DFT results

formula; space group; case; method; remark; ionization potential [eV]; lab value
zinc-blende cadmium oxide; -; (1 1 0)-oriented surface, 10.7 Å thick film; DFT (PBEsol); -; 5.81; -
Sn2GeSe6; P-31m, trigonal; freestanding sheet, 3 monolayers; PBE+D3(BJ); -; 5.78; -
Sr3GaN3; P63/m; (0001) surface, 5.4 Å film; DFT (PBEsol); -; 3.38; -
P; -; Sb substituting for P in a sheet, 3.12% Sb; DFT (PBEsol); doubtful; 6.07; -
Cd2SSe; P3m1; (11-20) surface, 6.4 Å film; PBE+D3(BJ); -; 5.96; -
Mg2SnO4; Pbam; (010) surface, 14.7 Å film; revTPSS; -; 6.71; -
Si2N2O; Cmc21; (110) surface, 18.9 Å film; DFT (r2SCAN); -; 6.94; -
B2NP; P3m1, trigonal; (11-20)-oriented surface, 8.7 Å thick film; hybrid DFT (HSE06); -; 5.15; -
Al2SeS; R3m; sheet, 2 layers; HSE03; doubtful; 6.19; -
NaSbO2; C2/c; (001) surface, 4.4 Å film; HSE06@PBE; -; 5.69; -
TiGe; P63/mmc, hexagonal; (0001)-oriented surface, 7.6 Å thick film; DFT (LDA); -; 4.65; -
zinc-blende ZnS; F-43m, cubic; (1 1 0)-oriented surface, 9.5 Å thick film; PBE+D3(BJ); -; 6.02; ionisation energy 7.5 eV ((110) face, photoemission)
BiCuSeO; P4/nmm, tetragonal; (1 0 0)-oriented surface, 4.0 Å thick film; HSEsol; -; 4.57; -
zinc-blende aluminum nitride; -; (1 1 0)-oriented surface, 18.6 Å thick film; DFT (LDA); -; 5.81; AlN (P63mc): ionisation energy 9.5 eV (air-exposed epitaxial film, unchanged after sputter and anneal, synchrotron ARUPS)
YAlO3; R-3c; (11-20) surface, 10.5 Å film; DFT (PBE); -; 6.68; -
zinc-blende SnGe; -; (1 1 0)-oriented surface, 6.6 Å layer with hydrogen surface passivation; PW91; -; 4.73; -
Rb2CaH4; -; film with its surfaces parallel to the (001) planes, thickness: approx. 15 Å; DFT (r2SCAN); -; 4.23; -
silica; -; film with its surfaces parallel to the (001) planes, around 9 angstroms thick, outermost oxygen swapped out for selenium; SCAN; -; 6.76; -
AgNO2; Imm2; sheet, 5 layers; HSE06@PBE; -; 7.57; -
NaAlSi; P4/nmm, tetragonal; (1 0 0)-oriented surface, 4.1 Å thick film; DFT (LDA); -; 3.40; -
Sn2Ge2SeTe3; Cm, monoclinic; (0 1 0)-oriented surface, 6.5 Å thick film; DFT (PBE); -; 4.79; -
Zn3SSeTe; Cm; (010) surface, 4.1 Å film; PBE+D3(BJ); -; 5.77; -
rutile hafnium oxide; -; (0 0 1)-oriented surface, 8.1 Å thick film; DFT (PBE); -; 5.22; -
sphalerite-type cadmium telluride; -; (1 1 0)-oriented surface, 4.5 Å thick film; DFT (PBEsol); -; 5.32; ionisation energy 5.78 eV ((110) face, photothreshold)
hafnium titanate; P-421m, tetragonal; (1 0 0)-oriented surface, 9.5 Å thick film; DFT (PBE); -; 7.55; -
Bi5Sb3S6Se6; -; freestanding sheet; DFT (LDA); doubtful; 5.76; -
zinc-blende ZnSe; F-43m; (110) surface, 6.0 Å film; HSE06@PBE; -; 6.36; ionisation energy 6.82 eV ((110) face, photothreshold)
CaZn3O4; Amm2, orthorhombic; (0 1 0)-oriented surface, 11.8 Å thick film; HSE06@PBE; -; 6.70; -
phenacite-type germanium nitride; -; (0001)-oriented surface, 4.6 Å thick film; DFT (r2SCAN); -; 6.31; -
Ge2N2O; Imm2, orthorhombic; (1 1 0)-oriented surface, 8.8 Å thick film; DFT (PBE); -; 6.82; -
hexagonal lanthanum oxide; -; (0001)-oriented surface, 12.1 Å thick film; DFT (r2SCAN); -; 5.71; -
SnSiO4; P-421m; (100) surface, 9.1 Å film; DFT (PBE); -; 7.39; -